DFT results

tetragonal PbTiO3 (P4mm) by HSE06 hybrid DFT => calculated direct band gap 3.98 eV
Nd2Zr2O7 (Fd-3m) by HSE06 hybrid DFT (remark: 4f levels left out) => calculated direct band gap 5.15 eV
triclinic AlHgI₄ (#2) by HSE06 hybrid DFT => calculated direct band gap 2.92 eV, calculated energy gap including spin-orbit interaction 2.66 eV
ZnInAsSe (R3m) by HSE06 hybrid DFT => calculated direct band gap 1.03 eV, calculated energy gap including spin-orbit interaction 0.89 eV
tetragonal Zn₂SiO₄ (#122) by HSE06 hybrid DFT => calculated direct band gap 4.76 eV, calculated density 4.63 g/cm3, decomposition energy ΔE_d (compound minus competing phases) 26 meV per atom [lab value: Zn2SiO4 (willemite, R-3): band gap = 5.4 eV, density = 4 g/cm³]
cubic Mg₆GeO₈ (#225) by HSE06 hybrid DFT => calculated direct band gap 6.23 eV, calculated energy gap including spin-orbit interaction 6.22 eV, calculated density 3.91 g/cm3, decomposition energy ΔE_d (compound minus competing phases) 10 meV per atom
trigonal HfSeS (#156) by HSE06+D3 => calculated direct band gap 2.41 eV, calculated energy gap including spin-orbit interaction 1.13 eV, calculated density 7.13 g/cm3, decomposition energy ΔE_d (compound minus competing phases) 2 meV per atom
monoclinic AlCdCuTe₃ (#8) by HSE06 hybrid DFT => calculated direct band gap 1.47 eV, calculated energy gap including spin-orbit interaction 1.32 eV, calculated density 5.40 g/cm3, decomposition energy ΔE_d (compound minus competing phases) 19 meV per atom
chalcopyrite GaCuTe₂ by HSE06 hybrid DFT => calculated direct band gap 1.40 eV, calculated energy gap including spin-orbit interaction 1.14 eV [lab value: band gap = 1.24 eV (chalcopyrite, direct), band gap = 1.23 eV (chalcopyrite)]
orthorhombic Na₂TeO₄ (#60) by HSE06 hybrid DFT => calculated direct band gap 3.89 eV
monoclinic CoSrGe₂O₆ (#15) by r2SCAN+U => calculated direct band gap 2.77 eV, calculated energy gap including spin-orbit interaction 2.77 eV
monoclinic HgCu₂GeSeS₃ (#8) by r2SCANh => calculated direct band gap 0.85 eV, calculated density 5.79 g/cm3, decomposition energy ΔE_d (compound minus competing phases) 13 meV per atom
tetragonal La₂PbTe₄ (#122) by r2SCAN+rVV10 => calculated direct band gap 1.56 eV
monoclinic Hf₃Ba₂S₈ (#12) by HSE06 hybrid DFT => calculated direct band gap 2.71 eV
kesterite SnBeCu₂Se₄ by HSE06+D3 => calculated direct band gap 1.43 eV, calculated energy gap including spin-orbit interaction 1.35 eV, calculated density 5.72 g/cm3, decomposition energy ΔE_d (compound minus competing phases) -7 meV per atom
Tm2Si9B36C (Cm) by HSE06 hybrid DFT (remark: 4f levels left out) => calculated direct band gap 2.11 eV, calculated energy gap including spin-orbit interaction 1.87 eV
zinc-blende AlP by r2SCAN meta-GGA => calculated direct band gap 3.91 eV [lab value: smallest direct gap = 3.62 eV]
cubic Ca₄B₆O₁₃ (#217) by HSE06 hybrid DFT => calculated direct band gap 6.83 eV, calculated density 2.93 g/cm3, decomposition energy ΔE_d (compound minus competing phases) 92 meV per atom
monoclinic KSbP₂Se₆ (#4) by HSE06 hybrid DFT => calculated direct band gap 2.62 eV, calculated energy gap including spin-orbit interaction 2.48 eV
tetragonal In₂MgSiN₄ (#121) by HSE06 hybrid DFT => calculated direct band gap 2.61 eV, calculated energy gap including spin-orbit interaction 2.46 eV
orthorhombic V₂O₅ (#62) by HSE06 hybrid DFT => calculated direct band gap 3.75 eV [lab value: V2O5 (Pmmn): smallest direct gap = 2.3 eV (powder, diffuse reflectance)]
CaAs2O6 (P-31m) by HSE06 hybrid DFT => calculated direct band gap 6.01 eV, calculated energy gap including spin-orbit interaction 5.71 eV
hexagonal InLuO₃ (#185) by HSE06 hybrid DFT => calculated direct band gap 3.55 eV
monoclinic VZrO₄ (#13) by HSE06 hybrid DFT => calculated direct band gap 3.00 eV, calculated density 5.55 g/cm3, decomposition energy ΔE_d (compound minus competing phases) 15 meV per atom
orthorhombic In₂HgCu₂S₅ (#20) by HSE06 hybrid DFT => calculated direct band gap 0.97 eV, calculated energy gap including spin-orbit interaction 0.96 eV
monoclinic WYN₃ (#15) by HSE06 hybrid DFT => calculated direct band gap 3.55 eV
Zn5SeS4 (I-4m2) by HSE06 hybrid DFT => calculated direct band gap 3.05 eV, calculated energy gap including spin-orbit interaction 2.97 eV
tetragonal HfBa₂S₄ (#139) by r2SCANh => calculated direct band gap 1.87 eV, calculated energy gap including spin-orbit interaction 1.71 eV, calculated density 5.00 g/cm3, decomposition energy ΔE_d (compound minus competing phases) -3 meV per atom
orthorhombic PbCaSr (#62) by HSE06 hybrid DFT => calculated direct band gap 0.65 eV, calculated energy gap including spin-orbit interaction 0.43 eV
monoclinic InMgCuTe₃ (#8) by HSE06 hybrid DFT => calculated direct band gap 1.41 eV, calculated energy gap including spin-orbit interaction 1.22 eV
monoclinic SnZrO₄ (#13) by HSE06 hybrid DFT => calculated direct band gap 5.42 eV
hexagonal K₃P (#194) by HSE06 hybrid DFT => calculated direct band gap 0.96 eV